| formula | symmetry | case | functional | remark | result | measured |
|---|---|---|---|---|---|---|
| GeSc2SeTe3 | #44 | +4.5% biaxial strain in the (100) plane | PBE | - | mean atomic volume 30 Å³/atom | - |
| VMoO5 | - | two-dimensional crystal, -2% uniaxial strain in its plane, at right angles to a shortest lattice vector | HSE03 | doubtful | net magnetization 0.1 Bohr magnetons per atom | - |
| BaSrF2Cl2 | Imma | -1% uniaxial strain along [010] | HSE06@PBE | - | calculated smallest valence-to-conduction band gap at the same k-point 7.079 eV | - |
| wurtzite InAs | P63mc | - | PBEsol | doubtful | C44 20.85 GPa; VRH Poisson's ratio 0.309; theoretical Vickers hardness (Hv, empirical model) 3.694 GPa; isotropic aggregate VP 3.984 km/s; shear sound speed (polycrystalline) 2.092 km/s; θD from elastic constants 228.9 K | InAs (F-43m): Poisson's ratio = 0.282 (isotropic average of measured elastic constants), Knoop hardness = 380 kgf/mm² (25 g load, orientation-dependent), longitudinal speed of sound = 4.28 km/s, transverse speed of sound = 2.35 km/s, Debye temperature = 249 K (bulk value) |
| ordered Si0.5Ge0.5 | #156 | - | PBEsol | - | unit cell dimension a 3.923 angstrom; lattice parameter c 19.18 angstrom; density ρ 3.926 g/cm^3; mean nearest-neighbour (NN) spacing 2.388 angstrom | - |
| 1T-HfS2 | - | - | LDA (VWN) | - | directionally averaged hole effective mass (harmonic mean) 0.615 m_0 | - |
| ordered Na0.5Li0.5Ge | #5 | - | PET-OMAD-S (machine-learned potential) | without LO-TO splitting | top zone-centre optical mode 410 1/cm | - |
| Sr2HfRuO6 | #12 | +3% biaxial strain in the (001) plane | PBEsol | - | mean atomic volume 13 Å³/atom | - |
| wurtzite GaP | - | - | r2SCAN | without LO-TO splitting | top zone-centre optical mode 379 1/cm | GaP (zinc blende, F-43m): highest zone-centre phonon = 367 cm⁻¹ (Raman spectroscopy) |
| Ca2VN3 | #15 | at 6 GPa | B3LYP | - | calculated band gap Eg 3.2 eV | - |
| PbSiC2 | Pmm2 | at 1.5 GPa | rev-vdW-DF2 | - | mean atomic volume 15 Å³/atom | - |
| alpha-Si3N4 | - | +3.6% shear strain between [0001] and [1-100] | PBEsol | - | strain energy per atom 5.170 meV per atom; shear stress component 4.326 GPa | - |